Computed values

Al4As3Bi (space group P-43m, No. 215) by PBEsol+D3(BJ) -> enthalpy of formation -0.18 eV/atom
Ti4ZnInO2 (space group P-6m2, No. 187) by r2SCAN -> mean density of states in a window of roughly ±0.2 eV centred on E_F 0.668 states/eV per atom
YZr2Cu (space group P4mm, No. 99) by PBEsol -> frequency of the lowest Γ-point optical mode (negative values denote imaginary frequencies) 98.87 cm-1, ρ_ph(300 K) in the ab plane 84.02 uOhm cm, c-axis electron-phonon resistivity at 300 K 140.2 uOhm cm, λ 1.739, electron mean free path at 300 K 2.036 nm
Ca3VN3 (space group Cmcm, No. 63) by PBEsol -> V/N 15.5 Å³/atom; vs experiment: volume = 16.02 Å³/atom (diffraction)
Cu4ZrS4 (space group I-42m, No. 121), under biaxial strain of +1.6% in the (110) plane by r2SCAN (remark: without LO-TO splitting) -> maximum zone-center phonon frequency (no LO-TO splitting) 421 cm-1
hafnium digermanide (space group Cmcm, No. 63), under biaxial strain of +1.5% in the (001) plane by PBEsol -> mean density of states in a window of roughly ±0.2 eV centred on E_F 0.272 states/eV per atom, strain-induced change in total energy 4.722 meV per atom, average in-plane stress (tensile positive) 2.840 GPa
K3PS3 (space group R3m, No. 160) by GW (G0W0 from LDA) -> calculated smallest direct gap 4.550 eV
Ca2AuO2Br (space group R-3m, No. 166), under biaxial strain of -4.5% in the (0001) plane by LDA -> strain-induced change in total energy 34.21 meV per atom, average in-plane stress (tensile positive) -6.782 GPa
TaNb3Mo3Pt (space group Pmmm, No. 47) by LDA (remark: doubtful: it includes the strain energy of another functional's geometry) -> alloy formation enthalpy from the Pmmm parent compounds Nb4Mo3Pt and Ta4Mo3Pt -1.831 meV per atom
Zr2Sn2PtS10 (space group P-3m1), at 1.5 GPa by LDA -> calculated band-gap energy 0.39 eV
Ga4PN3 (space group Pm-3m, No. 221) by PBEsol -> V/N 11.4 Å³/atom
SrAgO2 (space group P4/mmm, No. 123) by PBEsol -> V/N 14.5 Å³/atom
V4N3 (space group I4/mmm) by r2SCAN -> mean density of states in a window of roughly ±0.2 eV centred on E_F 0.578 states/eV per atom
CaLi2Zn2 (space group I4/mmm, No. 139) by PBEsol -> mean density of states in a window of roughly ±0.2 eV centred on E_F 0.500 states/eV per atom
ordered KAl0.5Ga0.5Te2 (space group I-42m, No. 121) by r2SCAN+D3(BJ)-ATM -> static dielectric constant 9.3
In2AgZn (space group Pm), on the lattice of Au2AgZn by HSE06 -> calculated band-gap energy 0.00 eV
ZnAlInO4 (space group Imma) by r2SCAN -> V/N 11.1 Å³/atom
Ga3P2Sb (space group I-4m2, No. 119), at 3 GPa by PET-MAD-S 1.6+D3(BJ) (machine-learned potential) -> V/N 21.6 Å³/atom
Ti3Ga (space group Pm-3n, No. 223) by SCAN -> mean density of states in a window of roughly ±0.2 eV centred on E_F 1.145 states/eV per atom
Ca3YLu2Rh6 (space group Cmmm, No. 65) by HSE06 -> mean density of states in a window of roughly ±0.4 eV centred on E_F 0.268 states/eV per atom, maximum phonon frequency at Γ (simulation cell) 242.7 cm-1, alloy formation enthalpy from the P4/mmm parent compounds CaYRh2 and CaLuRh2 0.955 meV per atom
CdSnSiO5 (space group C2/c), at 8 GPa by HSE06 -> calculated band-gap energy 4.55 eV
Ga5NAs4 (space group I-4m2, No. 119) by GFN1-xTB (tight binding) -> frequency of the lowest Γ-point optical mode (negative values denote imaginary frequencies) 48.79 cm-1
K2PbSTe (space group P21/m) by r2SCAN -> crystallographic density D_x 3.771 g/cm^3, mean nearest-neighbour distance 2.896 Å, a 9.109 Å, unit-cell edge length b 4.535 Å, cell length c 9.798 Å, lattice parameter β (conventional cell) 104.5 °
ordered Mg0.25Cd0.25Zn0.5S (space group I-42m, No. 121) by PBEsol -> CBM effective mass 0.18 m0